Formula; Symmetry; System; Theory; Remark; Work function φ [eV]; lab value
NbO(110) surface; Pm-3m; 9.9 Å film; GGA-PBE; -; 3.15; -
NiSi2(110) surface; Fm-3m; 13.5 Å film; GGA-PBE; -; 4.68; NiSi2 (Fm-3m): work function 5.03 eV
CuS2; Pa-3; (001) surface, 11.4 Å film; r2SCAN+rVV10; -; 5.31; -
ScSi4Zr3(100) surface; Imm2; 9.5 Å film; rVV10; -; 4.17; -
CoNiAl2; P21; (001) surface, 18.3 Å film; r²SCAN; -; 4.50; -
AgBaBi(11-20) surface; P63/mmc; 7.4 Å film; GGA-PBEsol; -; 3.64; -
tetragonal OPt(101) surface; -; 10.7 Å film; GGA-PBEsol; -; 5.71; -
hcp Pd(10-10) surface; P63/mmc; 4.8 Å film; r²SCAN; -; 5.22; Pd (Fm-3m): work function 5 eV (polycrystal, outgassed and annealed at high temperature in high vacuum)
PtSe2Te2Ti; Cm; atomically thin sheet, 1 layer; DFT-LDA; doubtful; 4.94; -
IrSi; -; (100) film, about 8 Å thick, with C for the outermost Si; GGA-PBE; -; 5.24; -
FeSi-type RuSi(001) surface; P213; 4.7 Å film; SCAN; -; 4.60; -
Ti2CN; P4/mmm; (110) surface, 4.2 Å film; DFT-LDA; -; 3.53; -
C16 Al2Cu(101) surface; -; 3.8 Å film; DFT-LDA; -; 4.64; -
B6Ca(110) surface; Pm-3m; 14.6 Å film; HSE; -; 5.03; B6Ca (Pm-3m): work function 2.9 eV (thermionic emission)
pyrite-type RhTe2(001) surface; -; 12.9 Å film; GGA-PBEsol; -; 4.54; -
Li2AuNiO4; I-4m2; (100) surface, 4.3 Å film; PW91; -; 5.32; -
HfSe2Te2Zr; Cm; atomically thin sheet, 2 layers; rev-vdW-DF2; doubtful; 5.06; -
MgCuAl2; Cmcm; (001) surface, 3.5 Å film; r²SCAN; -; 4.16; -
RuCuAl4; I422; (100) surface, 11.9 Å film; optB88-vdW; -; 4.35; -
As2BeGe(11-20) surface; R3m; 5.8 Å film; GGA-PBEsol; -; 5.28; -
PaPt3(0001) surface; P63/mmc; 10.1 Å film; r²SCAN; -; 4.34; -
Fe2Ni3; -; film, in (001) orientation,, about 13 Å thick ({110} on the underlying cubic axes), with Pd for the outermost Ni; AM05; -; 4.34; -
CuAl2-type NiZr2(101) surface; -; 6.1 Å film; r²SCAN; -; 3.56; -
Ge3SiTi2(001) surface; P2/c; 8.7 Å film; GGA-PBEsol; -; 4.00; -
AuPd(100) surface; P4/nmm; 4.3 Å film; DFT-LDA; -; 5.34; -
TaTe4; P4/mcc; (110) surface, 18.8 Å film; GGA-PBE; -; 3.96; -
AlNi(10-11) surface; P6/mmm; 10.5 Å film; GGA-PBE; -; 4.08; AlNi (CsCl structure (B2), Pm-3m): work function 4.81 eV ((110) face, photoemission low-energy cutoff)
Pt2GeSi; -; (010) film, about 12 Å thick (on the ordered crystal's own axes); GGA-PBE; -; 4.61; -
Ti(0001) surface; P6/mmm; 7.5 Å film; GGA-PBEsol; -; 3.79; Ti (hcp, P63/mmc): work function 4.45 eV ((0001) face)
GeHf2Si3(100) surface; C2; 4.4 Å film; GGA-PBEsol; -; 4.18; -
InNi2Sb(100) surface; Pmn21; 7.7 Å film; GGA-PBEsol; -; 4.56; -
CoCu2Ti(110) surface; Pmmm; 4.3 Å film; GGA-PBE; doubtful; 4.48; -